First-principles data

* C6N4(10-2) surface (No. 136): r2SCAN meta-GGA IP 8.37 eV
* In3AsSe2S (No. 31): HSE06 hybrid DFT HSE06 hole complexity factor 3.4, HSE06 hole effective mass along the lightest direction 0.38 m_e, minimum vertical separation between the two highest valence bands near the VBM (HSE06) 0.02 eV, assured hole Fermi surface complexity factor (HSE06) 3.4, assured valence-band density of states effective mass at the HSE06 level 2.27 m_e
* BaRhSn (No. 14): DFT-LDA TD-DFT reflectivity R at λ = 58.4 nm 7 %, TD-DFT reflectivity R at λ = 30.4 nm 0.44 %, attenuation length at a wavelength of 58.4 nm from time-dependent DFT 9.0 nm, attenuation length at a wavelength of 30.4 nm from time-dependent DFT 25.7 nm
* YScSe3 (Cmcm): r2SCAN meta-GGA r2SCAN electronic dielectric constant 8.88
* Ba2P6O17 (P21): HSE06 hybrid DFT calculated energy gap 7.51 eV
* Mg2GeSiN4(210) surface (No. 31): r2SCAN meta-GGA surface energy per unit area 1.75 J/m2
* VCo4Ga3(101) surface (No. 139): r2SCAN meta-GGA surface energy per unit area 2.12 J/m2
* Mg8V5O16 (No. 1): r2SCAN+U calculated Kane parameter E_p for the transition across the lowest direct bandgap 0.01 eV, calculated absorption onset relative to the band gap 0.00 eV, birefringence Δn at 589 nm 0.122, index of refraction at 589 nm 1.99
* CuAuS (No. 63): r2SCAN meta-GGA shear modulus μ 11 GPa, Young's modulus (Y) 32 GPa
* PuBi2 (No. 63): r2SCAN+rVV10 maximum on-site magnetic moment 5.22 μB, E(lowest non-FM order) − E(FM) -40 meV per magnetic atom
* MgMnSiO4(110) surface (No. 74): r2SCAN meta-GGA surface energy per unit area 0.41 J/m2
* Ca3MoO6 (No. 14): r2SCAN, of the electrons alone, at long wavelengths optical birefringence 0.049, optical index n 2.097
* TiSi2O6 (P42/mnm): r2SCAN meta-GGA shear modulus μ 175 GPa, Young's modulus (Y) 435 GPa
* Sr2Nb2O7 (No. 12): HSE06 hybrid DFT calculated direct gap E_g^dir 5.78 eV [observed: Sr2Nb2O7 (layered perovskite, Cmc21): band gap 3.9 eV]
* Li2SrZn2Si2 (C2/m): r2SCAN meta-GGA magnetic moment per atom 0.00 μB per atom
* NbMoB (No. 63): G0W0 from r2SCAN G0W0 electron lifetime at 2 eV 12.4 fs, inelastic mean free path (IMFP) of 2 eV electrons from G₀W₀ 5.4 nm, inelastic mean free path (IMFP) of 5 eV electrons from G₀W₀ 1.2 nm, G0W0 hole lifetime at 2 eV 12.2 fs, inelastic mean free path (IMFP) of 2 eV holes from G₀W₀ 4.3 nm
* CrB-type YGe (Cmcm): optB86b-vdW magnetic moment per atom 0.00 μB per atom
* Ag2In2TeSe3(210) surface (No. 5): r2SCAN+rVV10 surface energy per unit area 0.47 J/m2
* RbIn2As2 (P63/mmc): r2SCAN+rVV10 magnetic moment per atom 0.00 μB per atom
* Zn2Si2SbAs3 (No. 5): HSE06 hybrid DFT calculated direct gap E_g^dir 1.39 eV, D_calc 4.80 g/cm3, E_compound − E_competing phases 32 meV/atom
* LiMnP2O7 (No. 4): r2SCAN+U cell volume per atom 11.8 Å3/atom [observed: volume 11.58 Å³/atom (diffraction)]
* Sc5As4Te (No. 71): r2SCAN+rVV10 formation enthalpy -1.57 eV atom⁻¹
* Hf2ZrN4 (Pnma), (301) surface: r2SCAN+rVV10 (remark: may be polar) surface energy per unit area 2.14 J/m2
* CdAsP (No. 33): r2SCAN meta-GGA formation enthalpy -0.15 eV atom⁻¹
* NaIr2GaAs (P4/nmm): r2SCAN meta-GGA D_calc 10.58 g/cm3, E_compound − E_competing phases 55 meV/atom, cohesive energy E_c 4.59 eV atom⁻¹, total density of states (TDOS) at E_F 0.34 per eV per atom
* Zn2Ge2As3P (No. 5): HSE06 hybrid DFT calculated energy gap 1.35 eV
* β-Cu2V2O7 (C2/c), temperature: 300: Boltzmann equation in the hybrid HSE06 average phonon linewidth-to-frequency ratio at 300 K from the Boltzmann transport equation with HSE06 3.96 %, κ_C/(κ_P + κ_C) at 300 K (phonon BTE, HSE06) 26.89 %
* Hf2TiN2 (No. 12): r2SCAN meta-GGA shear modulus μ 133 GPa, Young's modulus (Y) 331 GPa
* ZrNbRh6 (No. 194): phonons alone in r2SCAN, at 300 K conduction-electron mean free path at 300 K calculated with r2SCAN plus any correction for spin-orbit interaction 7.8 nm, phonon-limited electrical resistivity at 300 K (r2SCAN, including any spin-orbit correction) 15.07 μΩ cm
* Cu2CdGeTe2S2 (No. 5): r2SCAN meta-GGA compression modulus 62 GPa
* Ag2CuGeO4 (No. 12), temperature: 300: r2SCAN+U (remark: without scattering by spins) largest principal value of the r2SCAN+U BTE lattice thermal conductivity tensor at 300 K 20.00 W/mK, directionally averaged isotopically pure lattice thermal conductivity κ_lat at 300 K from the Boltzmann transport equation with r²SCAN+U 14.98 W/mK, κ_L along a at 300 K (BTE, r2SCAN+U) 16.32 W/mK, r2SCAN+U phonon thermal conductivity in the b direction at 300 K from the Boltzmann transport equation 20.00 W/mK, κ_ph ∥ c (300 K, BTE, r2SCAN with Hubbard U) 7.24 W/mK
* TiSn2O6 (No. 136): r2SCANh (remark: without LO-TO splitting) ω_max(Γ) 793 cm⁻¹